Calculated properties

SCAN gives AgSe2NbO7 [Cmcm] a theoretical smallest direct gap of 1.755 eV. Experimentally, it has a band gap of 3.12 eV (powder, 295 K, diffuse reflectance).
r²SCAN gives caesium silver antimony iodide [Fm-3m] a theoretical smallest direct gap of 1.655 eV.